{"formula": "Pt2Si3 (platinum silicide)", "sg": "P63/mmc", "xc": "r²SCAN", "a-axis length [Å]": 3.908, "unit-cell parameter c [Å]": 12.02, "expt.": "Pt2Si3 (P63/mmc): a = 3.841, c = 11.924 Å (film, X-ray diffraction)"}
{"formula": "intermetallic Cr2Rh3Zn", "sg": "P4/mmm", "case": "(101) surface, 8.5 Å slab", "xc": "vdW-DF-C09", "electronic density of states near the Fermi level (within about 0.2 eV) [states/eV per atom]": 1.243, "spin polarisation near the Fermi level [%]": 57.39, "highest spin moment of any atom [μB]": 3.683}
{"formula": "intermetallic MnCoSn4", "sg": "I422", "case": "(100) surface, 6.4 Å slab", "xc": "PBEsol", "magnetization M [Bohr magnetons per atom]": 0.54}
{"formula": "CaCuPtO4 (calcium copper platinum oxide)", "sg": "Imma", "xc": "PBEsol", "highest spin moment of any atom [μB]": 0.536, "median optical excitation energy [eV]": 4.855}
{"formula": "ilmenite-type ZnSnO3", "sg": "R-3", "case": "Ti substituting for Sn, 1 in 8", "xc": "r2SCAN+rVV10", "energy of substitution [eV]": -4.32}
{"formula": "intermetallic Hf9In2Al", "sg": "P4/mmm", "case": "neutral antisite Al on the In sublattice (Al_In), 24-atom supercell", "xc": "r2SCAN+SOC", "electronic density of states near the Fermi level (within about 0.4 eV) [states/eV per atom]": 0.819}
{"formula": "intermetallic ZrTiCoPd", "case": "thin film exposing the (110) face, around 8 Å in thickness, indices relative to the ordered structure's axes", "xc": "LDA", "work function Φ [eV]": 4.12}
{"formula": "NbOBr2", "sg": "P-1", "case": "2D form, 2L", "xc": "rev-vdW-DF2", "ionization potential [eV]": 5.87}
{"formula": "ordered Mg0.4Zn0.6Se", "sg": "I-4m2", "case": "(100) surface, 6.1 Å slab", "xc": "r²SCAN", "electron affinity (EA) [eV]": 3.50}
{"formula": "intermetallic NiAu", "sg": "P4/nmm", "case": "(101) surface, 10.4 Å slab", "xc": "HSE06", "calculated band gap [eV]": 0.00}
{"formula": "TiSnSb (titanium tin antimonide)", "sg": "Fddd", "xc": "HSE06", "remark": "doubtful: it includes the strain energy of another functional's geometry", "enthalpy of formation [eV per atom]": -0.38}
{"formula": "intermetallic BaTiPt", "sg": "P4/nmm", "case": "(100) surface, 11.3 Å slab", "xc": "HSE06", "work function Φ [eV]": 2.72}
{"formula": "KAuCl4 (potassium gold chloride)", "sg": "P21/c", "case": "Co dopant on an Au site (Co_Au) (site 1 of 2), sublattice concentration 1/4", "xc": "HSE06", "calculated E_gap (HOMO-LUMO) [eV]": 2.350, "total magnetization of the cell [μB]": 2, "highest spin moment of any atom [μB]": 2.076}
{"formula": "Ga2Al4N5P", "sg": "P3m1", "xc": "PBEsol", "electronic density of states near the Fermi level (within about 0.4 eV) [states/eV per atom]": 0.088}
{"formula": "CsVSe2", "sg": "C2/c", "case": "(100) surface, 10.5 Å film", "xc": "HSE06", "remark": "doubtful: it includes the strain energy of another functional's geometry", "surface energy σ [J m-2]": 0.17}
{"formula": "Ru2B3 (ruthenium boride)", "sg": "P63/mmc", "case": "F dopant on a B site (F_B) (6-fold site), sublattice concentration 1/24", "xc": "HSE06", "electronic density of states near the Fermi level (within about 0.4 eV) [states/eV per atom]": 0.233}
{"formula": "Tc2P3 (technetium phosphide)", "case": "thin film exposing the (100) face, ≈10-Å-thick layer", "xc": "HSE06", "calculated band gap [eV]": 0.00}
{"formula": "Cd4Zn2S3Te3", "sg": "P1", "case": "neutral Cd vacancy (V_Cd) (site 3 of 4), supercell size: 24 atoms, reference: pure elements", "xc": "PET-OMAD-S (machine-learned potential)", "E_f [eV]": 2.62}
{"formula": "intermetallic HfPtNiIn", "case": "thin film exposing the (110) face, around 9 angstroms thick, outermost indium swapped out for tin", "xc": "r²SCAN", "work function Φ [eV]": 4.31}
{"formula": "Ba2Pd4SnSb3 (barium palladium tin antimonide)", "sg": "P-4m2", "xc": "r2SCAN+SOC", "electronic density of states near the Fermi level (within about 0.4 eV) [states/eV per atom]": 0.502}
{"formula": "beta-CuCNS", "sg": "P63mc", "case": "I dopant on a S site (I_S), sublattice concentration 1/8", "xc": "r2SCAN+D3(BJ)-ATM", "energy of substitution [eV]": 2.21}
{"formula": "intermetallic Sc3Ga", "case": "thin film exposing the (10-10) face, around 11 angstroms thick, outermost scandium swapped out for magnesium", "xc": "HSE06", "calculated band gap [eV]": 0.00}
{"formula": "Ba2LaCo2TaO8", "sg": "P4/mmm", "xc": "HSE06", "electronic density of states near the Fermi level (within about 0.4 eV) [states/eV per atom]": 0.009, "highest spin moment of any atom [μB]": 2.619}
{"formula": "Heusler TiCu2Al", "case": "Nb dopant on a Cu site (Nb_Cu), sublattice concentration 1/16", "xc": "rev-vdW-DF2", "remark": "doubtful: it includes the strain energy of another functional's geometry", "energy of substitution [eV]": 1.19}